DFT results

[HSE06] Ac3AsS3 [R3c]: calculated smallest direct gap = 1.77 eV, calculated energy gap including spin-orbit interaction = 1.68 eV
[r2SCAN] Cd4Ag15O20 [R3c], (10-11) face: surface energy γ = 0.8 J/m^2
[r²SCAN+rVV10] YCs2Sb4O12F [R-3]: crystal density = 5.23 g/cc, ΔE vs. competing phases = 54 meV atom⁻¹, E_coh = 4.70 eV/atom
[HSE06 with spin-orbit coupling] Rb2PdS [Cmcm]: difference between the direct and fundamental band gaps (HSE06+SOC) = 0.00 eV, HSE06 energy gap without minus with spin-orbit interaction = 0.01 eV
[HSE06] full-Heusler GaTaFe2: calculated E_gap = 0.0 eV
[PBEsol ΔSCF, scaled to measurement] Mg5Ba5Li4K6H30 [P1], site: Ba1: estimated lowest 4f→5d absorption energy of Ce³⁺ = 1.68 eV
[r2SCAN] PbW13As2 [P4/mmm]: crystal density = 16.82 g/cc, ΔE vs. competing phases = 66 meV atom⁻¹, E_coh = 6.98 eV/atom, density of states at the Fermi level = 0.47 per eV per atom
[r2SCAN] Mo3TiC4 [Pm]: E_f = -0.3 eV/atom
[r²SCAN+U+rVV10] CuN2O6 [P-1]: E_f = -0.4 eV/atom; vs measured: CuN2O6 (phase not stated): formation enthalpy = -73.1 kcal/mol (291 K)
[r2SCAN] Mo5TaK2Te6 [Pm]: atomic volume = 28 Å3/atom
[r²SCAN+rVV10] In3Sc8Ca3S16 [R-3m]: atomic volume = 22 Å3/atom
[r²SCAN+rVV10] W3ZrSr2Ba2O6N6 [Cc]: magnetic moment per atom = 0.0 μ_B/atom
[HSE06 with spin-orbit coupling where it matters, over all directions] Al4Ge3O12 [P2/m]: electron band mass = 0.43 m0
[r2SCAN] LaAgGaTaO6 [P21]: crystal density = 8.24 g/cc, ΔE vs. competing phases = 57 meV atom⁻¹, E_coh = 6.09 eV/atom
[r2SCAN] Bi11InPd6 [Cm]: E_f = -0.2 eV/atom
[r2SCAN] Zr7La8SrN16 [P-1], (03-1) face: WF = 1.6 eV
[r²SCAN+rVV10] RuSrSb [P4/nmm]: crystal density = 6.89 g/cc, ΔE vs. competing phases = 216 meV atom⁻¹, E_coh = 4.38 eV/atom, density of states at the Fermi level = 0.67 per eV per atom
[r2SCAN] ScSbO3 [R3m], (01-12) surface: surface energy γ = 1.0 J/m^2
[r2SCAN] K2NiF4-type RuSr2O4, neutral oxygen vacancy, O-rich: formation energy E_f = 3.7 eV
[r2SCAN] Pd4Mg3Si [P4/mmm]: bulk modulus K = 114 GPa
[HSE06+D3] ordered Cd0.5Zn0.5Se [P-4m2]: E_f = -0.7 eV/atom
[HSEsol] NaCd26Se26At [R3m]: atomic volume = 28 Å3/atom
[r²SCAN+rVV10] ordered In0.5Al1.5Te3 [P32], (01-11) face (remark: may be polar): surface energy γ = 0.5 J/m^2
[r2SCAN] GaNbGe [Fdd2]: bulk modulus K = 148 GPa